First-principles data

PBEsol gives bismuth scandate (BiScO₃) (P4mm) (under 12 GPa pressure) an a of 3.803 Å, a unit cell dimension c of 4.387 Å, a ρ of 7.904 g/cm^3, a mean NN distance of 2.029 Å, a shortest Sc–X distance (X in the first shell) of 1.922 Å and a first-shell Sc bond distance (max.) of 1.994 Å. PBEsol gives CN₄Ti₂W₃ (P3m1) an a of 2.869 Å, a unit cell dimension c of 13.89 Å, a ρ of 12.00 g/cm^3, a mean NN distance of 2.138 Å, a shortest Ti–X distance (X in the first shell) of 2.117 Å and a first-shell Ti bond distance (max.) of 2.205 Å. PBE+U predicts that the copper vanadium bismuth oxide Cu₂V₃BiO₈ (P1̄) has an a of 5.997 Å, a b-axis lattice constant of 6.481 Å and a unit cell dimension c of 8.767 Å. PBE+U gives the cesium iron cobalt fluoride Cs₂Fe₃CoF₁₀ (P1̄) an a of 6.632 Å, a b-axis lattice constant of 7.365 Å and a unit cell dimension c of 7.478 Å. PBEsol gives FMg₂MoN₂ (P6̄m2) an a of 2.988 Å, a unit cell dimension c of 8.794 Å, a ρ of 4.678 g/cm^3 and a mean NN distance of 2.002 Å. PBEsol gives BiLi₂O₆Sb (R3) (biaxial ε_∥ = +1.6%, (0001) plane) an a of 5.438 Å, a unit cell dimension c of 14.32 Å, a ρ of 5.987 g/cm^3, a mean NN distance of 2.047 Å, a shortest O–X distance (X in the first shell) of 2.001 Å and a first-shell O bond distance (max.) of 2.392 Å. r2SCAN gives BGaSb₂ (R3m) (under 3 GPa pressure) an a of 3.963 Å, a unit cell dimension c of 19.81 Å, a ρ of 5.991 g/cm^3, a mean NN distance of 2.361 Å and a mean distance between the gallium site and the 4 closest atoms of 2.537 Å. LDA gives intermetallic AuInSn (Cm) (biaxial ε_∥ = +1%, (001) plane) an a of 15.51 Å, a b-axis lattice constant of 4.659 Å, a unit cell dimension c of 6.464 Å, a ρ of 10.18 g/cm^3, a mean NN distance of 2.815 Å and a shortest Au–X distance (X in the first shell) of 2.796 Å. PBEsol predicts that the strontium gallium arsenide SrGa₂As₂ (P2₁/c) (biaxial ε_∥ = -1%, (001) plane) has an a of 7.169 Å, a b-axis lattice constant of 9.622 Å, a unit cell dimension c of 7.501 Å, a ρ of 5.368 g/cm^3, a mean NN distance of 2.609 Å and a shortest Sr–X distance (X in the first shell) of 3.123 Å. When unstrained SrGa2As2 (monoclinic, P2/m) is measured, the density is 5.175 g/cm³ (200 K, X-ray density). PBEsol gives the tin germanide SnGe (P3m1) an a of 4.309 Å, a unit cell dimension c of 14.22 Å, a ρ of 5.560 g/cm^3, a mean NN distance of 2.609 Å, a shortest Ge–X distance (X in the first shell) of 2.496 Å and a first-shell Ge bond distance (max.) of 2.642 Å. PBE predicts that W2TiVO8 (Pmmm) (+3% biaxial strain in the (001) plane) (remark: doubtful) has an a of 2.910 Å, a b-axis lattice constant of 6.897 Å, a unit cell dimension c of 6.808 Å, a ρ of 7.225 g/cm^3, a mean NN distance of 2.000 Å and a shortest Ti–X distance (X in the first shell) of 2.000 Å. PBE predicts that ilmenite NiTiO3 (R-3) (-2.4% biaxial strain in the (0001) plane) has an a of 4.944 Å, a unit cell dimension c of 14.13 Å, a ρ of 5.147 g/cm^3, a mean NN distance of 1.898 Å, a shortest O–X distance (X in the first shell) of 1.866 Å and a first-shell O bond distance (max.) of 2.112 Å. In the lab, unstrained NiTiO3 (hexagonal, R-3) shows a density of 5 g/cm³ (298 K). In the lab, unstrained NiTiO3 (R-3) shows a = 5.037, c = 13.803 Å (diffraction). PBEsol predicts that intermetallic CuIn₂Sn₂ (C2/c) (biaxial ε_∥ = -1%, (100) plane) has an a of 6.447 Å, a b-axis lattice constant of 11.38 Å, a unit cell dimension c of 6.158 Å, a ρ of 7.806 g/cm^3, a mean NN distance of 2.695 Å and a shortest Sn–X distance (X in the first shell) of 2.679 Å. r2SCAN predicts that the yttrium aluminum silicide Y₂AlSi₂ (Immm) (+1.5% uniaxial strain parallel to [010]) has an a of 4.059 Å, a b-axis lattice constant of 5.784 Å, a unit cell dimension c of 8.722 Å, a ρ of 4.233 g/cm^3, a mean NN distance of 2.695 Å and a shortest Al–X distance (X in the first shell) of 2.635 Å. In experiments on Y2AlSi2 (Immm), a = 4.05, b = 5.748, c = 8.663 Å (single crystal, single-crystal X-ray diffraction, on the paper's own axes). r2SCAN gives Hf2TiMoC4 (C2/m) an a of 10.52 Å, a b-axis lattice constant of 3.170 Å, a unit cell dimension c of 5.490 Å, a ρ of 10.11 g/cm^3, a mean NN distance of 2.219 Å and an interaxial angle β in the conventional cell of 100.1 deg. PBE gives zinc metasilicate (ZnSiO₃) (Pmn2₁) an a of 2.941 Å, a b-axis lattice constant of 4.883 Å, a unit cell dimension c of 9.883 Å, a ρ of 3.311 g/cm^3 and a mean NN distance of 1.669 Å. Measurements on ZnSiO3 (ilmenite, R-3) find a density of 5.253 g/cm³ (X-ray density, powder X-ray diffraction). PBEsol gives TaNbN2 (P-6m2) (+1.5% biaxial strain in the (0001) plane) an a of 2.996 Å, a unit cell dimension c of 5.491 Å, a ρ of 11.74 g/cm^3, a mean NN distance of 2.206 Å, a shortest N–X distance (X in the first shell) of 2.204 Å and a first-shell N bond distance (max.) of 2.213 Å. r2SCAN gives TlBiS2 (R-3m) (at 1 GPa) an a of 4.096 Å, a unit cell dimension c of 22.08 Å, a ρ of 7.414 g/cm^3, a mean NN distance of 2.920 Å, a shortest Tl–X distance (X in the first shell) of 3.172 Å and a first-shell Tl bond distance (max.) of 3.172 Å. When TlBiS2 (R-3m) at ambient pressure is measured, a = 4.104, c = 21.93 Å (X-ray diffraction). r2SCAN predicts that Th2Cu (I4/mcm) has an a of 7.316 Å, a unit cell dimension c of 5.710 Å, a ρ of 11.47 g/cm^3 and a mean NN distance of 3.015 Å. Experiment gives Th2Cu (I4/mcm) a = 7.324, c = 5.816 Å (C16). PBEsol predicts that nickel monosilicide (NiSi) (Pmmn) (biaxial ε_∥ = +1.2%, (100) plane) has an a of 2.904 Å, a b-axis lattice constant of 3.296 Å, a unit cell dimension c of 4.739 Å, a ρ of 6.353 g/cm^3, a mean NN distance of 2.362 Å and a shortest Si–X distance (X in the first shell) of 2.362 Å. In the lab, NiSi (Pmmn) shows a = 3.027 Å (powder XRD, on the paper's own axes). In the lab, unstrained NiSi (B31 (MnP type), Pnma) shows a density of 5.86 g/cm³. PBE+U gives the lutetium iron oxide LuFeO₃ (Cc) an a of 10.40 Å, a b-axis lattice constant of 6.003 Å, a unit cell dimension c of 11.72 Å and an interaxial angle β in the conventional cell of 90.10 deg. PBEsol predicts that the tungsten titanium oxide WTiO₄ (Cmmm) (+1% uniaxial strain parallel to [001]) has an a of 6.612 Å, a b-axis lattice constant of 6.837 Å, a unit cell dimension c of 2.869 Å, a ρ of 7.573 g/cm^3, a mean NN distance of 1.972 Å and a shortest Ti–X distance (X in the first shell) of 1.969 Å. PBE+D3(BJ) gives Nb₂SSe₇W₂ (P3m1) (under 2 GPa pressure) an a of 3.305 Å, a unit cell dimension c of 24.69 Å, a ρ of 8.093 g/cm^3, a mean NN distance of 2.534 Å, a shortest Se–X distance (X in the first shell) of 2.534 Å and a first-shell Se bond distance (max.) of 2.570 Å. PBEsol predicts that In2PAs (I-42d) has an a of 5.984 Å, a unit cell dimension c of 11.96 Å, a ρ of 5.204 g/cm^3, a mean NN distance of 2.572 Å, a shortest P–X distance (X in the first shell) of 2.552 Å and a first-shell P bond distance (max.) of 2.552 Å. PBEsol gives the scandium gallium nitride ScGaN₂ (R3̄m) an a of 3.106 Å, a unit cell dimension c of 14.76 Å, a ρ of 5.768 g/cm^3 and a mean NN distance of 2.162 Å. LDA predicts that the indium scandium zinc oxide InScZnO₄ (R3m) (+2% uniaxial strain parallel to [112̄0]) has an a of 3.359 Å, a unit cell dimension c of 26.00 Å, a ρ of 5.583 g/cm^3, a mean NN distance of 2.007 Å, a shortest Sc–X distance (X in the first shell) of 1.951 Å and a first-shell Sc bond distance (max.) of 2.111 Å. PBE gives germanium triphosphide (GeP₃) (R3̄m) (under 2 GPa pressure) an a of 7.063 Å, a unit cell dimension c of 9.787 Å, a ρ of 3.901 g/cm^3, a mean NN distance of 2.292 Å and a mean distance between the germanium site and the 6 closest atoms of 2.637 Å. As measured, GeP3 (SnP3 type, R-3m) has a = 6.989, c = 9.986 Å (high-pressure phase, hexagonal axes). PBE+D3(BJ) predicts that the niobium platinum selenide NbPtSe₄ (P2/m) (under 4 GPa pressure) has an a of 5.428 Å, a b-axis lattice constant of 3.576 Å, a unit cell dimension c of 6.130 Å, a ρ of 8.429 g/cm^3, a mean NN distance of 2.539 Å and a shortest Nb–X distance (X in the first shell) of 2.544 Å. r2SCAN predicts that intermetallic AgIn (C2/m) (biaxial ε_∥ = -1.2%, (001) plane) has an a of 5.049 Å, a b-axis lattice constant of 3.521 Å, a unit cell dimension c of 4.943 Å, a ρ of 8.948 g/cm^3, a mean NN distance of 2.871 Å and a shortest Ag–X distance (X in the first shell) of 2.871 Å. PBE+D3(BJ) predicts that BiSb₃Se₄Te₂ (Pm) (biaxial ε_∥ = +1.6%, (001) plane) has an a of 7.295 Å, a b-axis lattice constant of 4.201 Å, a unit cell dimension c of 9.706 Å, a ρ of 6.604 g/cm^3, a mean NN distance of 2.866 Å and a shortest Bi–X distance (X in the first shell) of 2.913 Å. r2SCAN gives the hafnium niobium carbide Hf₅NbC₆ (C2/m) (biaxial ε_∥ = -1%, (001) plane) an a of 16.75 Å, a b-axis lattice constant of 3.223 Å, a unit cell dimension c of 5.658 Å, a ρ of 12.17 g/cm^3, a mean NN distance of 2.277 Å and a shortest C–X distance (X in the first shell) of 2.258 Å. r²SCAN+D3(BJ) gives InSbSe₃ (R3m) an a of 4.001 Å, a unit cell dimension c of 28.41 Å, a ρ of 5.989 g/cm^3, a mean NN distance of 2.755 Å, a shortest In–X distance (X in the first shell) of 2.665 Å and a first-shell In bond distance (max.) of 2.911 Å. Measurements on InSbSe3 (α, orthorhombic) find a density of 6.16 g/cm³.